DFT results

DFT (r2SCAN) gives rhombohedral NaSc2PaO6 (R3, No. 146) a volume of 13.1 Å³/atom.
r²SCAN+U gives triclinic V4O3F9 (P1, No. 1) a volume of 12.5 Å³/atom.
DFT (r2SCAN) gives tetragonal GdCu2O4 (I4_1/a, No. 88) a volume of 11.1 Å³/atom.
DFT (r2SCAN) predicts that rhombohedral CaPd6Ga12 (R-3m, No. 166) has a volume of 17.0 Å³/atom.
r²SCAN+U+rVV10 predicts that trigonal CsMn2SnCl8 (P-3, No. 147) has a volume of 27.9 Å³/atom.
DFT (r2SCAN) gives trigonal La2Pt6Si (P-3m1, No. 164) a volume of 18.8 Å³/atom.
DFT (r2SCAN) predicts that Ag3Au8Zn2 (Cmmm) has a volume of 18.6 Å³/atom.
As measured, Gd3CoNi (C2/m) has a volume of 23.03 Å³/atom (296 K, diffraction). DFT (r2SCAN) gives monoclinic Gd3CoNi (C2/m, No. 12) a volume of 23.3 Å³/atom.
DFT (r2SCAN) gives monoclinic Pu2Tc2Ge2C (C2/m, No. 12) a volume of 18.1 Å³/atom.
r²SCAN+U predicts that Ce2U2O7 (Fd-3m) has a volume of 15.7 Å³/atom.
DFT (r2SCAN) predicts that monoclinic Sr2BiHfO6 (P2_1/c, No. 14) has a volume of 14.6 Å³/atom.
DFT (r2SCAN) predicts that tetragonal Ca2PtSi2 (P4/mbm, No. 127) has a volume of 19.8 Å³/atom.
r²SCAN+rVV10 gives hexagonal Cs6BaO4 (P6_3mc, No. 186) a volume of 27.6 Å³/atom.
DFT (r2SCAN) predicts that Pd5Pt5Zn2 (C2/m) has a volume of 14.8 Å³/atom.
DFT (r2SCAN) gives Au2Al (Pnma) a volume of 16.5 Å³/atom.
Experimentally, VO(PO4) (Pnma) has a volume of 11.87 Å³/atom (diffraction). DFT (r2SCAN) gives beta-VO(PO4) a volume of 11.9 Å³/atom.
DFT (r2SCAN) gives tetragonal Hf5Fe4In (P4/mmm, No. 123) a volume of 16.8 Å³/atom.
DFT (r2SCAN) gives tetragonal Mn12Ge4N3 (P4/m, No. 83) a volume of 13.2 Å³/atom.
DFT (r2SCAN) predicts that tetragonal Ba2Mg5In3 (P-4m2, No. 115) has a volume of 30.6 Å³/atom.
Measurements on LuMn6Ge6 (P6/mmm) find a volume of 14.62 Å³/atom (diffraction). DFT (r2SCAN) gives LuMn6Ge6 (P6/mmm) a volume of 14.3 Å³/atom.
Measurements on Ag3AsS4 (Pmn21) find a volume of 22.33 Å³/atom (diffraction). DFT (r2SCAN) gives cubic Ag3AsS4 (P-43n, No. 218) a volume of 21.6 Å³/atom.
DFT (r2SCAN) gives orthorhombic Na4Ag2SbP (Amm2, No. 38) a volume of 23.9 Å³/atom.
r²SCAN+rVV10 gives tetragonal Y5IrTe4 (I4/mmm, No. 139) a volume of 27.9 Å³/atom.
DFT (r2SCAN) predicts that tetragonal Rh4CuZnGa2 (P4/mmm, No. 123) has a volume of 13.2 Å³/atom.
r²SCAN+rVV10 gives triclinic C16H13BrN4O4S (P-1, No. 2) a volume of 10.5 Å³/atom.
DFT (r2SCAN) gives cubic V6CrAl (Pm-3, No. 200) a volume of 13.3 Å³/atom.
DFT (r2SCAN) gives cubic Mg16TiAl12 (I-43m, No. 217) a volume of 19.4 Å³/atom.
DFT (r2SCAN) gives monoclinic Cr2ZrSe4 (C2/m, No. 12) a volume of 21.6 Å³/atom.
r²SCAN+rVV10 gives monoclinic Na3NbBr7 (Cm, No. 8) a volume of 33.2 Å³/atom.
DFT (r2SCAN) gives tetragonal Sc5Ni2Ge (I4/mcm, No. 140) a volume of 18.7 Å³/atom.
r²SCAN+rVV10 gives triclinic NaPuSn2Br8 (P-1, No. 2) a volume of 33.7 Å³/atom.
r²SCAN+rVV10 predicts that monoclinic La6Bi2PTe3 (C2/m, No. 12) has a volume of 33.6 Å³/atom.